Calculations on InTaCl8 (space group P2) with PBE (remark: doubtful) yield a hole mass (harmonic mean over directions) of 3.604 m_e.

Experimentally, MnAl2O4 (Fd-3m) has an ordered moment of 3.3 μB (spinel, for Mn, neutron diffraction). With HSE06, we obtain for MnAl2O4 spinel (space group Fd-3m) a calculated smallest direct gap of 4.577 eV and a largest spin moment on one atom of 3.989 μB.

With PET-MAD-S 1.6 (machine-learned potential), we obtain for ordered InP₀.₅As₀.₅ (space group P4̄m2) an elastic constant C44 of 36.94 GPa, a Poisson's ratio (Hill average) of 0.305, a Vickers hardness (empirical estimate) of 4.061 GPa, a longitudinal speed of sound in a polycrystal of 4.317 km/s, a transverse speed of sound in a polycrystal of 2.285 km/s and an elastic Debye temperature of 253.3 K.

Experimentally, Ta2O5 (C2/c) has a = 12.785, b = 4.854, c = 5.528 Å (X-ray powder diffraction, on the paper's own axes). Experimentally, unstrained Ta2O5 (α, orthorhombic (low)) has a density of 8.3 g/cm³. With r²SCAN, we obtain for B-Ta₂O₅ (biaxially strained by +0.75% in the (010) plane) a lattice constant a of 12.95 Å, a lattice constant b of 4.842 Å, a lattice constant c of 5.579 Å, a density of 8.639 g/cm³, a mean distance to the nearest neighbour of 1.898 Å and a shortest distance from O to its first shell of neighbours of 1.845 Å.

Calculations on ordered TaW₀.₅Mo₀.₅S₄ (space group Pmm2) (biaxially strained by -1% in the (010) plane) with PBE+D3(BJ) yield a calculated band gap of 0.00 eV.

Measurements on Ni (Fm-3m) find an ordered moment of 0.6 μB (for Ni, reduced to saturation at 0 K). Calculations on Ni (space group Fm-3m) (spins ferromagnetic) with TPSS yield a density of states within about 0.4 eV of the Fermi level of 1.465 states/eV per atom, a spin polarisation near the Fermi level of -72.44 % and a largest spin moment on one atom of 0.704 μB.

With PBE, we obtain for LaTiRu2O6 (space group R3) a formation energy of -2.00 eV/atom.

In the lab, unstrained MgV2O4 (I41/amd) shows an ordered moment of 0.7 μB (for V, neutron diffraction). With vdW-DF-cx, we obtain for MgV₂O₄ (space group I4₁/amd) (biaxially strained by +1% in the (001) plane) (remark: doubtful: differences from other cells or methods may come from unequal k-meshes, smearings or other settings) a largest spin moment on one atom of 1.490 μB.

Calculations on ordered GaSn₀.₇₅Ge₀.₂₅ (space group I4̄2m) with r²SCAN yield a volume of 22.0 Å³/atom.

Calculations on TiNbN2 (space group P4/mmm) (-2% uniaxial strain along [100]) with PBE yield a density of states within about 0.2 eV of the Fermi level of 0.472 states/eV per atom, a mean Fermi velocity of 7.658 10⁵ m/s and a uniaxial stress, positive in tension of -6.407 GPa.

Calculations on MoRuSi (space group F4̄3m) with MACE-MPA-0 (machine-learned potential) yield a longitudinal speed of sound in a polycrystal of 6.591 km/s, a transverse speed of sound in a polycrystal of 3.178 km/s and an elastic Debye temperature of 417.1 K.

With AM05, we obtain for Y2GaAlN4 (space group Imma) (Imma order with 62% unlike pairs) (remark: doubtful: it includes the strain energy of another functional's geometry) a formation energy of -0.99 eV/atom.